Calculated properties

compound & space group & system & functional & calculated E$_g$ [eV] & experimental value \\
\hline
ordered ZnS$_{0.25}$Se$_{0.75}$ & Cm, monoclinic & - & PBE0+SOC & 3.0 & - \\
cesium silver iodide (Cs$_4$AgI$_3$) & Cmmm, orthorhombic & at a pressure of 8 GPa & DFT-r2SCAN & 1.2 & - \\
ordered Rb$_2$S$_{0.5}$Se$_{0.5}$ & R$\bar{3}$m, rhombohedral & - & DFT-HSE06 & 2.8 & - \\
AlGa$_2$PSb$_2$ & Imm2, orthorhombic & - & GW (G₀W₀@r2SCAN) & 1.1 & - \\
Zn$_5$Ag intermetallic & P4/mmm, tetragonal & in the unit cell of Au$_5$Ag & DFT-HSE06 & 0.0 & - \\
Co$_2$CuAl$_3$ intermetallic & C2/m, monoclinic & - & DFT-PBEsol & 0.0 & - \\
Al$_3$GaN$_2$P$_2$ & Pm, monoclinic & under uniaxial strain of +4.5% in the [001] direction & DFT-HSE06 & 1.2 & - \\
wurtzite GaAs & P63mc & - & DFT-HSE06 & 1.4 & GaAs (F-43m): band gap 1.43 eV (bulk) \\
aluminum arsenide (AlAs) & - & (111) biaxial strain, ε = -0.5% & r2SCAN+D3(BJ) & 1.8 & unstrained AlAs (F-43m): band gap 2.17 eV (300 K) \\
cesium lithium cadmium oxide (CsLiCdO$_2$) & C2/m, monoclinic & - & HISS+SOC & 3.6 & - \\
delafossite CuO$_2$Y & R$\bar{3}$m, rhombohedral & shear strain of +4.5% between the [11$\bar{2}$0] and [1$\bar{1}$00] directions & HSEsol & 3.8 & unstrained CuO2Y (phase not stated): optical gap 3.5 eV \\
potassium yttrium sulfide (KYS$_2$) & R$\bar{3}$m, rhombohedral & - & DFT-HSE06 & 3.3 & KYS2 (R-3m): band gap 4.01 eV (doped, band edge in photoluminescence excitation) \\
TiCoPtGa intermetallic & I$\bar{4}$m2, tetragonal & at a pressure of 2 GPa & DFT-HSE06 & 0.0 & - \\
ordered W$_{0.25}$Mo$_{0.75}$N & Cmm2, orthorhombic & - & DFT-HSE06 & 0.0 & - \\
BrClSr & R$\bar{3}$m, rhombohedral & (11$\bar{2}$0) biaxial strain, ε = +1% & DFT-HSE06 & 5.8 & - \\
RhCu$_5$ intermetallic & Cmmm, orthorhombic & - & HSE12s & 0.0 & - \\
TaNb$_4$Mo intermetallic & Cmmm, orthorhombic & uniaxially strained by +2% along [100], zero transverse strain & DFT-HSE06 & 0.0 & - \\
AgCdCuSSe$_3$Sn & P1, triclinic & - & sX-LDA & 0.7 & - \\
LiNbO3-type ZnSnO3 & R3c & - & evGW@r2SCAN & 3.9 & band gap 3.4 eV \\
manganese oxide (MnO) & R3m, rhombohedral & in the unit cell of CoO & PBEsol+DMFT & 1.7 & unstrained MnO (Fm-3m): band gap 3.7 eV \\
Gd$_2$O$_7$Si$_2$ & C2/m, monoclinic & at a pressure of 10 GPa & DFT-HSE06 & 6.4 & - \\
beta-GaS & P6$_3$/mmc, hexagonal & - & rVV10 & 1.1 & band gap 2.59 eV (beta polytype, hexagonal, 77 K) \\
γ-N$_3$Nb$_4$ & - & - & DFT-HSE06 & 0.0 & N3Nb4 (tetragonal, I4/mmm): band gap 0 eV (a metal, no gap) \\
lead mercury zinc sulfide (PbHg$_3$ZnS$_5$) & R3m, rhombohedral & - & DFT-HSE06 & 0.9 & - \\
CaPd$_2$Sn intermetallic & R$\bar{3}$m, rhombohedral & uniaxially strained by +4.5% along [1$\bar{1}$00], zero transverse strain & DFT-r2SCAN & 0.0 & - \\
CdPb$_4$S$_3$Se$_2$ & R3m, rhombohedral & - & HSE03+SOC & 0.6 & - \\
ZrTiPtS6 & P3m1 & - & GW (G₀W₀@HSE06) & 1.1 & - \\
NiCu$_4$ intermetallic & I4/m, tetragonal & (001) biaxial strain, ε = -1.2% & DFT-HSE06 & 0.0 & unstrained Cu0.8Ni0.2 (alloy): band gap 0 eV (metallic, no gap) \\
CV2 & P-3m1 & +1% uniaxial strain along [0001] & HSE12 & 0.0 & unstrained VC0.5 (alloy, orthorhombic, Pbcn): band gap 0 eV (a metal, no gap) \\
indium aluminum nitride (InAl$_2$N$_3$) & I$\bar{4}$m2, tetragonal & under uniaxial strain of +3% in the [110] direction & DD-r2SCANH & 3.3 & - \\
barium lanthanum zinc selenide (BaLa$_2$ZnSe$_5$) & I4/mcm, tetragonal & - & DFT-PBEsol & 0.8 & - \\
PdNiF6 & R-3 & +1.5% shear strain between [0001] and [11-20] & WC & 0.7 & - \\